β-indium(II) selenide, uniaxially strained by +2% along [1-100] | HSE06+D3 | cell volume per atom: 31 Å³ per atom
CsNa2Bi (space group Pmmn) | PET-OMAD-S (machine-learned potential) | cell volume per atom: 40 Å³ per atom
ordered In0.25Ga0.75Sb0.75As0.25 (space group Cm) | DFT (LDA) | cell volume per atom: 28 Å³ per atom
gamma-TaNO, uniaxially strained by -3% along [001] | DFT-PBEsol | cell volume per atom: 13 Å³ per atom; vs observed: unstrained TaNO (C2/m): volume = 13.51 Å³/atom (diffraction)
zirconium(IV) telluride (ZrTe2) (space group R-3m), under biaxial strain of +0.5% in the (0001) plane | BEEF-vdW | cell volume per atom: 34 Å³ per atom
dhcp Pd (space group P63/mmc) | DFT (LDA) | cell volume per atom: 14 Å³ per atom; vs observed: Pd (Fm-3m): volume = 14.71 Å³/atom (diffraction)
L21 ZrCu2In, under 4 GPa | DFT-PBEsol | cell volume per atom: 16 Å³ per atom; vs observed: ZrCu2In (Fm-3m) at ambient pressure: volume = 16.15 Å³/atom (diffraction)
AgCuSn (space group Amm2) | DFT-PBEsol | cell volume per atom: 18 Å³ per atom